Within HSE12s, the (1 1 0) Mg3 Pd4 Ta1 surface (space group P4/mmm, no. 123) (4.1 Å thin film) is found to have a calculated band gap of 0.0 eV.
The (100) surface of TiTaNb (space group I4mm) (8.2 Å film) was studied in GGA-PBEsol, where its calculated band gap equals 0.0 eV.
AuAl8 (space group I4/mmm) was studied in HSE03, where its calculated band gap equals 0.0 eV.
Al3 Ga2 Zn3 (space group R-3m, no. 166) was studied in r²SCAN+D3(BJ), where its calculated band gap equals 0.0 eV.
Within GGA-PBEsol, the (10-11) Co2 Ni2 Pd1 surface (space group R-3m, no. 166) (6.6 Å thin film) is found to have a calculated band gap of 0.0 eV.
Within HISS, the (11-20) surface of RaCa2As2 (space group P-3m1) (7.3 Å film) is found to have a calculated band gap of 1.3 eV.
A (100) thin film of Ca1 Ni1 P2 Pd1 (thickness ≈ 8 Å, La substituted for the outermost Ca) was studied in r²SCAN, where its calculated band gap equals 0.0 eV.
Within GW (G₀W₀@r²SCAN), Al1 Sc1 Se2 Te1 (space group Imm2, no. 44) is found to have a calculated band gap of 1.5 eV.
Within HSE, Al3 Fe4 Ga1 Ir4 Mn4 (space group P-43m, no. 215) is found to have a calculated band gap of 0.0 eV.
the (0 1 0) ordered Mg<sub>0.5</sub>Hg<sub>0.5</sub>S surface (space group Cm, no. 8) (5.7 Å thin film) was studied in HISS, where its calculated band gap equals 3.6 eV.
Within HSEsol, a (0001) thin film of Hf1 Si2 (thickness ≈ 11 Å, Nb substituted for the outermost Hf) is found to have a calculated band gap of 0.0 eV.
Experimentally, bulk ZnSe0.5Te0.5 (alloy, F-43m) has a band gap of 2.12 eV. the (1 1 0) ordered ZnSe<sub>0.5</sub>Te<sub>0.5</sub> surface (space group I-42d, no. 122) (14.5 Å thin film) was studied in r²SCAN, where its calculated band gap equals 2.1 eV.
Within OFR2, Ag3 Ca1 Ga3 (space group P2<sub>1</sub>/m, no. 11) is found to have a calculated band gap of 0.0 eV.
Within HSE, the (100) surface of SrAuP (space group I-4m2) (4.3 Å film) is found to have a calculated band gap of 0.0 eV.
Measurements on bulk ScGe2 (Cmcm) find a band gap of 0 eV (a metal, no gap). The (001) surface of ScGe2 (space group Cmcm) (5.7 Å film) was studied in r²SCAN+SOC, where its calculated band gap equals 0.0 eV.
the (1 0 0) Be1 Se4 Zn3 surface (space group I-42m, no. 121) (11.0 Å thin film) was studied in r²SCAN, where its calculated band gap equals 1.4 eV.
The (110) surface of Ti2WAl (space group Fm-3m) (4.5 Å film) was studied in HSE12, where its calculated band gap equals 0.0 eV.
H2 Hf2 I2 Se1 Te1 (space group Pm, no. 6) was studied in evGW0@r²SCAN, where its calculated band gap equals 2.5 eV.
Within LDA, As4 Cd4 Ge1 P4 Si3 (space group P1, no. 1) is found to have a calculated band gap of 0.8 eV.
Pb3 S3 Se1 Sn1 (space group R3m, no. 160) was studied in r²SCAN, where its calculated band gap equals 0.4 eV.
the (1 1 0) Co3 Ir4 Ru1 surface (space group P4/mmm, no. 123) (3.7 Å thin film) was studied in PBEsol+DMFT, where its calculated band gap equals 0.0 eV.
Within HSE, the (11-20) ordered In<sub>1.5</sub>Al<sub>0.5</sub>O<sub>3</sub> surface (space group P-6m2, no. 187) (3.4 Å thin film) is found to have a calculated band gap of 3.2 eV.
Within vdW-DF-cx, Al1 Cu1 Ni1 Zn1 (space group P4mm, no. 99) is found to have a calculated band gap of 0.0 eV.
Within GGA-PBEsol, the (101) surface of Fe2CoB2 (space group P4/mbm) (5.0 Å film) is found to have a calculated band gap of 0.0 eV.